Crystal	Space group	System	experiment	Functional	Remark	Result
NaCuMg3V3O12	C2/c	-	-	r2SCAN+U	-	compression modulus 107 GPa
monoclinic Ti₃ON(131) surface	C2/m	-	-	DFT (r2SCAN)	-	γ_surf 1.55 J/m^2
hexagonal Zr₃N	P6₃22	-	-	DFT (r2SCAN)	-	calculated density 6.52 g cm⁻³; ΔE vs. competing phases -3 meV per atom; cohesive energy of the solid 6.50 eV per atom; DOS at E_F 0.39 per eV per atom
tetragonal Mn₁₂Ge₅(110) surface	I4/m	-	-	DFT (r2SCAN)	-	work function φ 4.13 eV
orthorhombic ZnAlON	Pmn2₁	-	-	DFT (r2SCAN)	-	total magnetic moment per atom 0.00 μB/atom
cubic Cu₅FeO₈	F-43m	-	-	r2SCAN+U+rVV10	-	shear modulus μ 61 GPa; tensile modulus 165 GPa
hexagonal YAlCO(21-30) surface	P6₃mc	-	-	DFT (r2SCAN)	-	γ_surf 1.62 J/m^2
Sb4SiS8	F-43m	-	-	r2SCAN+rVV10	-	V/N 25.4 Å³/atom
orthorhombic CaIrSi₂	Cmcm	-	-	DFT (r2SCAN)	-	ΔE_f -0.80 eV per atom
orthorhombic Co₂Si	-	double counting: fixed, bands: pbesol, kelvin: 600	Co2Si (Pnma): band gap 0 eV (metallic, no gap)	PBEsol+DMFT at 600 K with a fixed double counting, paramagnetic	-	gap in the paramagnetic DMFT spectral function 0.0 eV; effective mass enhancement from dynamical mean-field theory 1.58; Sommerfeld parameter γ per f.u. in dynamical mean-field theory (DMFT) 14.4 mJ/(mol K²); largest long-time local moment (z component, paramagnetic DMFT) 0.29 μB; maximum instantaneous local moment along a single axis (DMFT) 1.41 μB
double perovskite Sr2AlTaO6	Fm-3m	-	-	DFT (r2SCAN)	-	V/N 11.8 Å³/atom
rhombohedral K₂LiAlH₆	R-3m	-	-	DFT (r2SCAN)	-	total magnetic moment per atom 0.00 μB/atom
beta-B₂O₃	Cmc2₁	compare: structure	-	BEEF-vdW against the same structure relaxed again	-	BEEF-vdW energy difference, this structure minus the lower one in its trial report 70 meV per atom
trigonal Bi₂Ge₂Se₅	P-3m1	-	-	HSE06+D3	-	ΔE_f -0.32 eV per atom
rhombohedral Zn₃BeS₄	R3m	-	-	G0W0 from r2SCAN	-	theoretical smallest vertical QP gap minus fundamental QP gap (G₀W₀ without e–h interaction) 0.00 eV
orthorhombic BaAg₂In₅	Immm	-	-	DFT (r2SCAN)	-	total magnetic moment per atom 0.00 μB/atom
monoclinic Sr₃Al₂P₄	C2/c	-	-	hybrid DFT (HSE06)	-	theoretical band gap E_g 1.97 eV
rhombohedral MnIr₂Al₄(11-20) surface	R-3m	-	-	DFT (r2SCAN)	-	work function φ 4.72 eV
tetragonal Al₂CS(102) surface	I-42d	-	-	r2SCAN+rVV10	-	γ_surf 1.82 J/m^2
tetragonal SrAg₉Al₂(312) surface	I4₁/amd	-	-	DFT (r2SCAN)	-	γ_surf 0.95 J/m^2
cubic Li₂RhGa	Fm-3m	-	-	DFT (r2SCAN)	-	ΔE_f -0.28 eV per atom
orthorhombic Cs₃Au	Cmcm	-	-	optB86b-vdW	-	total magnetic moment per atom 0.00 μB/atom
paralammerite (Cu₃(AsO₄)₂)	-	-	volume 11.89 Å³/atom (diffraction)	r2SCAN+U	-	V/N 11.9 Å³/atom
MgNi2F6	P-31m	-	-	r2SCAN+U	not an altermagnet	degree of spin polarisation of a current flowing in the best direction 0.00 %; maximum altermagnetic spin splitting 0.00 eV; average altermagnetic (AM) splitting of opposite-spin bands 0.000 eV